First-principles data

formula & space group & experiment & method & remark & enthalpy of formation [eV per atom] \\
\hline
Li-Pd-Ga compound LiPdGa$_{6}$ & P4/mmm & - & DFT-PBE & - & -0.2 \\
Mn-Fe-Pt compound MnFePt$_{2}$ & Pmmm & - & DFT-PBEsol & doubtful: it includes the strain energy of another functional's geometry & -0.3 \\
silver osmium calcium oxide (AgOsCa$_{2}$O$_{6}$) & Fm$\bar{3}$m & - & rVV10 & - & -1.6 \\
chromium niobium vanadium nitride (CrNbVN$_{3}$) & P$\bar{6}$2m & - & DFT-PBEsol & doubtful: it includes the strain energy of another functional's geometry & -1.1 \\
TiMo4Cr3N8 & P3m1 & - & DFT (r2SCAN) & - & -0.6 \\
CaCu5-type LaCu$_{5}$ & - & formation enthalpy -75.7 kJ/mol (298 K) & TPSS & doubtful: it includes the strain energy of another functional's geometry & -0.1 \\
Pt-Ag compound PtAg & P6$_{3}$/mmc & - & PET-OMat-S (machine-learned potential) & - & -0.1 \\
HfZrTiN3 & P3m1 & - & SevenNet-0 (machine-learned potential) & - & -1.8 \\
lead tin titanium oxide (Pb$_{2}$SnTiO$_{6}$) & Pmm2 & - & DFT-PBE & doubtful: it includes the strain energy of another functional's geometry & -1.8 \\
tungsten tantalum silicide (W$_{3}$TaSi$_{5}$) & Cm & - & TPSS & doubtful: it includes the strain energy of another functional's geometry & -0.3 \\
AgGeN & P6$_{3}$mc & - & DFT-PBEsol & - & 0.1 \\
ordered Mg$_{0.375}$Zn$_{0.625}$O & Pm & - & DFT-PBE & - & -1.9 \\
Li$_{2}$SrTaNbSe$_{7}$ & Cmmm & - & revPBE & doubtful: it includes the strain energy of another functional's geometry & -0.8 \\
Ge$_{2}$SnTiO$_{6}$ & Amm2 & - & LAK & doubtful: it includes the strain energy of another functional's geometry & -1.9 \\
ordered Si$_{0.5}$Ge$_{0.5}$ & Imm2 & - & revPBE & doubtful: it includes the strain energy of another functional's geometry & 0.0 \\
tin zinc oxide (SnZnO$_{2}$) & P4mm & - & DFT (LDA) & doubtful: it includes the strain energy of another functional's geometry & -1.4 \\
ordered Ir$_{2}$Ge$_{0.75}$Si$_{0.25}$ & Pmm2 & - & WC & doubtful: it includes the strain energy of another functional's geometry & -0.1 \\
Mg2Si & Fm-3m & formation enthalpy -67 kJ/mol & DFT-PBEsol & - & -0.2 \\
WMoS2Te2 & P-6m2 & - & PBE+D3(BJ) & - & -0.6 \\
GaGe$_{2}$SbTe$_{5}$ & P3m1 & - & MACE-MPA-0 (machine-learned potential) & doubtful: it includes the strain energy of another functional's geometry & -0.2 \\
Li-Ba-Bi compound LiBaBi & P$\bar{6}$2m & - & r²SCAN+D3(BJ) & doubtful: it includes the strain energy of another functional's geometry & -1.0 \\
gold zinc tin oxide (Au$_{2}$ZnSnO$_{4}$) & P$\bar{3}$m1 & - & WC & - & -0.7 \\
Cr-Sn compound CrSn$_{2}$ & Fddd & - & MACE-MPA-0 (machine-learned potential) & not the ground state & 0.1 \\
scandium tantalum oxide (ScTaO$_{4}$) & Pc & - & DFT (LDA) & doubtful: it includes the strain energy of another functional's geometry & -3.6 \\